Calculated properties

Formula & Symmetry & System & Theory & Result & experimental value \\
\hline
ordered SnS$_{0.5}$Se$_{0.5}$Te & C2, no. 5 & - & DFT (PBEsol) & computed smallest direct gap 0.610 eV & - \\
AgTlS & P3m1, no. 156 & on the lattice of KTlS & GW (G0W0@HSE06) & computed smallest direct gap 1.096 eV & - \\
ordered LiSn$_{0.5}$Ge$_{0.5}$S$_2$ & I$\bar{4}$2m, no. 121 & - & hybrid DFT (HSE06) & computed smallest direct gap 2.510 eV & - \\
ordered CdS$_{0.25}$Se$_{0.5}$Te$_{0.25}$ & R3m, no. 160 & +2% biaxial strain in the (10-10) plane, other dimensions held & HISS & computed smallest direct gap 1.008 eV; energy relative to the unstrained structure 8.398 meV atom⁻¹; average in-plane stress (tensile positive) 2.220 GPa & - \\
TaRuAs & F$\bar{4}$3m, no. 216 & - & hybrid DFT (HSE06) & computed smallest direct gap 1.746 eV & - \\
wurtzite zinc telluride & - & - & TASK & computed smallest direct gap 2.650 eV & ZnTe (P63mc): band gap = 2.3 eV (nanostructure, micro-photoluminescence of single nanowires at room temperature) \\
Li$_2$SiSSe$_2$ & Cmc2$_1$, no. 36 & - & optB88-vdW & computed smallest direct gap 2.441 eV & - \\
ordered Ga$_{0.5}$Al$_{0.5}$P$_{0.75}$Sb$_{0.25}$ & Amm2, no. 38 & - & DD-PBE0 & computed smallest direct gap 0.759 eV & - \\
ordered NaMg$_{0.5}$Hg$_{0.5}$F$_3$ & R3, no. 146 & - & QSGW & computed smallest direct gap 8.584 eV & - \\
alpha′-gallium(III) sulfide & Cc, no. 9 & - & hybrid DFT (HSE06) & computed smallest direct gap 2.923 eV & band gap = 3.2 eV \\
KTlPb$_2$Br$_6$ & R3, no. 146 & - & hybrid DFT (HSE06) & computed smallest direct gap 3.176 eV & - \\
lead sulfide & P2$_1$/m, no. 11 & at 1.5 GPa & SOGGA & computed smallest direct gap 0.681 eV & PbS (rocksalt, Fm-3m) at ambient pressure: smallest direct gap = 0.41 eV (300 K, direct) \\
Ba$_2$Ag$_2$S$_2$Se & C2/m, no. 12 & -1.5% biaxial strain in the (001) plane & hybrid DFT (HSE06) & computed smallest direct gap 2.017 eV; energy relative to the unstrained structure 3.653 meV atom⁻¹; average in-plane stress (tensile positive) -1.361 GPa & - \\
AlBPSb & P3m1, no. 156 & +2% biaxial strain in the (0001) plane, other dimensions held & hybrid DFT (HSE06) & computed smallest direct gap 1.538 eV & - \\
K$_2$CaH$_3$F & Immm, no. 71 & -0.5% biaxial strain in the (001) plane & hybrid DFT (HSE06) & computed smallest direct gap 4.520 eV; energy relative to the unstrained structure 0.207 meV atom⁻¹; average in-plane stress (tensile positive) -0.341 GPa & - \\
InNH2 & P3m1 & - & rev-vdW-DF2 & computed smallest direct gap 1.728 eV & - \\
ordered BaZn$_{0.75}$Hg$_{0.25}$As & P1, no. 1 & - & PBE0 & computed smallest direct gap 1.789 eV & - \\
ordered Sc$_{0.5}$Ga$_{0.5}$N & Cmmm, no. 65 & - & evGW0@r2SCAN & computed smallest direct gap 1.977 eV & - \\
RaAl$_2$Br$_6$ & R3, no. 146 & - & HSEsol & computed smallest direct gap 4.414 eV & - \\
Zn$_6$S$_5$Te & P3m1, no. 156 & - & LC-ωPBE & computed smallest direct gap 5.919 eV & - \\
ordered BeCdS$_{1.5}$Se$_{0.5}$ & P3m1, no. 156 & - & evGW@r2SCAN & computed smallest direct gap 2.552 eV & - \\
aluminum sulfide & C2/m, no. 12 & -1% biaxial strain in the (001) plane & DFT-LDA & computed smallest direct gap 2.166 eV & unstrained Al2S3 (P61): band gap = 4.1 eV \\
cubic calcium metasilicate perovskite & Pm$\bar{3}$m, no. 221 & - & OFR2 & computed smallest direct gap 5.094 eV & - \\
ordered Sr$_{0.5}$Ca$_{0.5}$AgP & P$\bar{3}$m1, no. 164 & - & M05-2X & computed smallest direct gap 3.176 eV & - \\
beta-cristobalite-type GeO2 & I-42d & +2.4% uniaxial strain along [001], other dimensions held & PBEsol+D3(BJ) & computed smallest direct gap 4.204 eV & unstrained GeO2 (rutile, P42/mnm): band gap = 4.6 eV (single crystal, spectroscopic ellipsometry) \\
SrAu$_2$O$_4$ & I4$_1$/a, no. 88 & on the lattice of BaAu2O4 & PBEsol+D3 & computed smallest direct gap 1.388 eV & - \\
Ba$_2$Ga$_2$O$_5$ & C2/m, no. 12 & - & DD-RSH-CAM & computed smallest direct gap 5.979 eV & - \\
SnHfO$_4$ & Pmn2$_1$, no. 31 & - & r2SCAN+rVV10 & computed smallest direct gap 2.984 eV & - \\
ordered Mg$_{0.4}$Zn$_{0.6}$S & I$\bar{4}$m2, no. 119 & - & hybrid DFT (HSE06) & computed smallest direct gap 3.712 eV & - \\
CrVO4-type indium vanadate & - & - & WC & computed smallest direct gap 3.144 eV & - \\
HfSn$_3$S$_7$Se & P3m1, no. 156 & - & hybrid DFT (HSE06) & computed smallest direct gap 2.077 eV; directional harmonic mean hole mass ⟨1/m$_h$*⟩⁻¹ 0.519 m0 & - \\
chalcopyrite zinc germanium arsenide & - & - & TM & computed smallest direct gap 0.562 eV & band gap = 1.15 eV (chalcopyrite, 300 K) \\